First-principles data

Q: What does r²SCAN give for Ca2RhPdGa (Imm2) (remark: without LO-TO splitting)?
A: The maximum zone-center phonon frequency (no LO-TO splitting) is 235 cm^-1.

Q: What does r²SCAN+SOC give for ZnPt2In (Pmm2) (-0.5% biaxial strain in the (010) plane)?
A: The electronic density of states near the Fermi level (within about 0.2 eV) is 0.262 states/eV per atom, the mean Fermi speed is 10.68 10⁵ m/s, the strain energy is 0.576 meV/atom and the mean in-plane normal stress in the tension-positive convention is -1.250 GPa.

Q: What does r²SCAN give for Ti2AlN (R3m)?
A: The theoretical density is 4.341 g cm⁻³, the nearest-neighbor distance averaged over all atoms is 2.260 Å, the a is 2.968 Å, the cell length c is 20.57 Å and the minimum Al–neighbor distance d_min is 2.824 Å.
Experimentally, Ti2AlN (hexagonal H phase, P63/mmc) has a density of 4.3 g/cm³ (calculated from lattice parameters).

Q: What does GGA-PBEsol give for PdRh2Ga3 (P4/mmm)?
A: The mean atomic volume is 14 Å³ per atom.

Q: What does HSE give for Li2InAlSe4 (I-4)?
A: The heat of formation is -1.1 eV/atom.

Task: estimate the GGA-PBEsol result for Al3GaSiO8 (Cm).
Answer: heat of formation -2.8 eV/atom

Task: estimate the HSE result for Pb4SeTe3 (P4/mmm) (+3% biaxial strain in the (110) plane).
Answer: theoretical lowest direct band-gap energy E_dir 0.834 eV, strain energy 20.20 meV/atom and mean in-plane normal stress in the tension-positive convention 2.961 GPa

Task: estimate the GGA-PBEsol result for La2Pd2SiAs (P-6m2) (at 2 GPa) (remark: without LO-TO splitting).
Answer: maximum zone-center phonon frequency (no LO-TO splitting) 300 cm^-1

Q: What does GGA-PBEsol give for Sc4C2SbP (P-6m2)?
A: The lowest optical phonon frequency at Γ (imaginary shown as negative) is 75.67 cm^-1.

Q: What does HSEsol give for Zr2Nb2CN3 (P4mm)?
A: The electronic density of states near the Fermi level (within about 0.2 eV) is 0.277 states/eV per atom.

Q: What does SevenNet-l3i5 (machine-learned potential) give for Ag2La2ON3 (Pm) (remark: without LO-TO splitting)?
A: The maximum zone-center phonon frequency (no LO-TO splitting) is 474 cm^-1.

Task: estimate the Stillinger-Weber (force field) result for Hg2Zn5S4Se3 (R3m).
Answer: lowest optical phonon frequency at Γ (imaginary shown as negative) 28.66 cm^-1

Task: estimate the PET-MAD-S 1.6 (machine-learned potential) result for Pb3Mg2S3Se2 (R3m).
Answer: Hill shear modulus 30.68 GPa, Hill-averaged Young's modulus 78.30 GPa, C11 91.26 GPa, C12 37.31 GPa, C13 42.27 GPa and C33 99.68 GPa

Q: What does PET-OMat-S (machine-learned potential) give for TaV5N3 (Cm)?
A: The mean atomic volume is 11 Å³ per atom.

Q: What does mBEEF give for CaLaAgGa (F-43m)?
A: The mean atomic volume is 26 Å³ per atom.

Task: estimate the SG4 result for TaP (I41md) (-1.6% uniaxial strain along [110]) (remark: without LO-TO splitting).
Answer: maximum zone-center phonon frequency (no LO-TO splitting) 413 cm^-1
Measurements on unstrained TaP (I41md) find a highest zone-centre phonon of 411 cm⁻¹ (single crystal, Raman at room temperature).

Q: What does evGW0@r²SCAN give for Cd2HgZnS4 (R3m)?
A: The theoretical bandgap energy is 1.6 eV.

Q: What does rVV10 give for MgAcGeBr (R-3m) (at 1.5 GPa)?
A: The theoretical bandgap energy is 0.8 eV.

Q: What does PET-OMat-S (machine-learned potential) give for In4GaP3As2 (Imm2)?
A: The heat of formation is -0.2 eV/atom.

Task: estimate the r²SCAN+D3(BJ)-ATM result for BaTiP2S8 (P-3) (+4.5% biaxial strain in the (0001) plane, other dimensions held).
Answer: theoretical bandgap energy 0.9 eV

Q: What does HSE give for BeZn2Te3 (Cmc21)?
A: The theoretical lowest direct band-gap energy E_dir is 2.680 eV.

Q: What does MS-B86bl give for WTiSiGe3 (Amm2)?
A: The theoretical bandgap energy is 0.0 eV.

Task: estimate the MGGAC result for 2H-CuAlO2 (P63/mmc) (+1.6% biaxial strain in the (10-10) plane, other dimensions held).
Answer: theoretical lowest direct band-gap energy E_dir 2.779 eV

Q: What does PET-OMat-S (machine-learned potential) give for Mn2AlB2 MAB phase (+1% uniaxial strain along [100])?
A: The lowest optical phonon frequency at Γ (imaginary shown as negative) is 217.8 cm^-1.

Task: estimate the GGA-PBEsol result for BeZn2Ge3As6 (C2).
Answer: electronic density of states near the Fermi level (within about 0.4 eV) 0.076 states/eV per atom, Hill shear modulus 42.72 GPa, Hill-averaged Young's modulus 106.7 GPa, Hill-averaged Poisson ratio 0.249, polycrystalline longitudinal sound velocity 4.944 km s⁻¹ and polycrystalline transverse sound velocity 2.860 km s⁻¹

Task: estimate the HSE result for WAlO4 (C2/m) (-0.5% biaxial strain in the (010) plane).
Answer: a 9.051 Å, lattice parameter b 5.726 Å, cell length c 4.530 Å, theoretical density 7.783 g cm⁻³, nearest-neighbor distance averaged over all atoms 1.889 Å and minimum distance from W to its nearest neighbors 1.893 Å
In the lab, WAlO4 (C2/m) shows a = 9.069, b = 5.705, c = 4.541 Å (X-ray diffraction, on the paper's own axes). In the lab, unstrained WAlO4 (C2/m) shows a density of 7.69 g/cm³ (single crystal).

Task: estimate the DFT-LDA result for CaGaAlSe2S2 (P21) (+1.6% biaxial strain in the (010) plane, other dimensions held).
Answer: strain energy 5.043 meV/atom and mean in-plane normal stress in the tension-positive convention 2.064 GPa

Task: estimate the r²SCAN result for HT-TiPtGe (Pnma).
Answer: heat of formation -0.9 eV/atom

Q: What does GGA-PBEsol give for ScAg3As2O8 (C2/m) (+3% uniaxial strain along [010])?
A: The mean atomic volume is 13 Å³ per atom.

Q: What does DFT-LDA give for ZrRuI6 (P31m)?
A: The mean atomic volume is 33 Å³ per atom.

Task: estimate the PET-OMAD-S (machine-learned potential) result for Li2ZnCdIn2Se6 (P1).
Answer: Hill shear modulus 15.07 GPa, Hill-averaged Young's modulus 39.96 GPa, highest zone-center phonon frequency of the computed cell 392.8 cm^-1, enthalpy of mixing ΔH_mix from the Cm end members LiCdInSe3 and LiZnInSe3 1.031 meV/atom, Hill-averaged Poisson ratio 0.326 and polycrystalline longitudinal sound velocity 3.464 km s⁻¹

Q: What does HSE give for HfPd2Ag (P4/mmm) (remark: without LO-TO splitting)?
A: The maximum zone-center phonon frequency (no LO-TO splitting) is 185 cm^-1.